## Pt2SSe3 (space group No. 6), 2D sheet, 2-layer stack
r²SCAN+rVV10 results
theoretical band gap Eg: 0.74 eV

## Al4P2AsSb (space group No. 8)
GGA-PBE results
theoretical band gap Eg: 0.84 eV

## ω-titanium, (10-10) slab, film thickness 10.6 Å
rev-vdW-DF2 results
theoretical band gap Eg: 0.00 eV
experiment: bulk Ti (hexagonal): band gap = 0 eV (a metal, no gap)

## α-germanium(II) sulfide
HSE06@PBE results
theoretical band gap Eg: 1.67 eV
experiment: band gap = 1.7 eV (orthorhombic distorted rocksalt)

## Al2NP (space group No. 156), (11-20) slab, film thickness 6.9 Å
HSE results
theoretical band gap Eg: 2.40 eV

## zinc-blende AlAs (space group F-43m)
revPBE+D3(BJ) results
theoretical band gap Eg: 1.47 eV
experiment: band gap = 2.16 eV (298 K)

## Ca2PI (space group No. 166), (11-20) slab, film thickness 8.6 Å
GGA-PBE results
theoretical band gap Eg: 1.49 eV

## CuPt-ordered GaInAs2 (space group R3m)
GGA-PBEsol results
theoretical band gap Eg: 0.00 eV
experiment: Ga0.5In0.5As (alloy, F-43m): band gap = 0.72 eV (polycrystal, 300 K, direct, n = 5e16 to 2.5e18 cm-3, photoconductivity)

## yttrium orthoscandate (YScO3) (space group No. 11), (010) slab, film thickness 3.7 Å
HSE results
theoretical band gap Eg: 4.75 eV
experiment: YScO3 (phase not stated): band gap = 5.8 eV (film, co-sputtered on Ge)

## Al4AsP3 (space group P-43m)
RPBE results
theoretical band gap Eg: 1.39 eV

## SnSi3 (space group No. 160), (11-20) slab, film thickness: 4.1 Å, termination: H
HSE06@PBE results
theoretical band gap Eg: 2.69 eV

## SnGeSb4Te8 (space group No. 12)
HSE06@PBE results
remark: doubtful: the step to a band edge, which was taken from another method's bands, may not hold here
theoretical band gap Eg: 0.28 eV

## AgBiS2 (space group R-3m)
r²SCAN+rVV10 results
theoretical band gap Eg: 0.67 eV
experiment: AgBiS2 (alloy, Fm-3m): band gap = 0.98 eV (295 K, UV-Vis-NIR absorption)

## cubic boron nitride, (110) slab, film thickness 9.0 Å
HSEsol results
theoretical band gap Eg: 3.66 eV
experiment: bulk BN (zincblende, F-43m): band gap = 6.4 eV (300 K)

## RbKCl2 (space group No. 123), (110) slab, film thickness 16.4 Å
HSE06@PBE results
theoretical band gap Eg: 6.02 eV

## corundum-type dititanium trioxide (space group No. 167)
GGA-PBE results
theoretical band gap Eg: 0.00 eV
experiment: band gap = 0.2 eV (corundum, 298 K)

## columbium carbide (NbC) (space group No. 194), (11-20) slab, film thickness 6.2 Å
GGA-PBEsol results
theoretical band gap Eg: 0.00 eV
experiment: bulk NbC (Fm-3m): band gap = 0 eV (a metal, no gap)

## zinc-blende GaP (space group F-43m), (110) surface, 7.7 Å film
HSE06@PBE results
theoretical band gap Eg: 1.86 eV
experiment: bulk GaP (F-43m): band gap = 2.35 eV

## TiPtSe2Te2 (space group No. 8), 2D sheet, 1-layer-thick film
DFT-LDA results
theoretical band gap Eg: 0.16 eV

## AlBN2 (space group No. 156)
HSE results
theoretical band gap Eg: 5.51 eV

## hexagonal lanthanum sesquioxide, (11-20) slab, film thickness 5.9 Å
HSE06@PBE results
theoretical band gap Eg: 3.74 eV
experiment: bulk La2O3 (P-3m1): band gap = 5.5 eV (optical edge)

## MgZnO2 (space group No. 26)
HSE06@PBE results
theoretical band gap Eg: 3.87 eV
experiment: MgZnO2 (alloy, P63mc): band gap = 4.5 eV (film)

## aluminium nitride (AlN), (10-10) slab, film thickness 8.1 Å
PBE0@PBE results
theoretical band gap Eg: 4.46 eV
experiment: bulk AlN (wurtzite, P63mc): band gap = 6.2 eV (300 K, direct)

## arsenopyrite (iron arsenide sulfide)
GW (G₀W₀@PBE) results
theoretical band gap Eg: 0.98 eV
experiment: band gap = 0.78 eV